Computed values

crystal & symmetry & system & theory & result & measured \\
\hline
tetragonal Ga$_3$Nb$_5$ & I4/mcm, tetragonal & - & vdW-DF3-opt2 & volume 16.7 Å³ per atom & volume = 16.78 Å³/atom (diffraction) \\
tetragonal triuranium silicide & - & - & OFR2 & spin moment of U 0.00 μB & - \\
L12 Rh$_3$Ta & - & - & AM05 & net moment 0.00 μB per atom & - \\
orthorhombic CrOCl (chromium(III) oxychloride) & Pmmn, orthorhombic & using the Hubbard-U-corrected r2SCAN-rVV10 structure & G₀W₀@r²SCAN+U & computed least direct gap 3.56 eV & band gap = 2.8 eV \\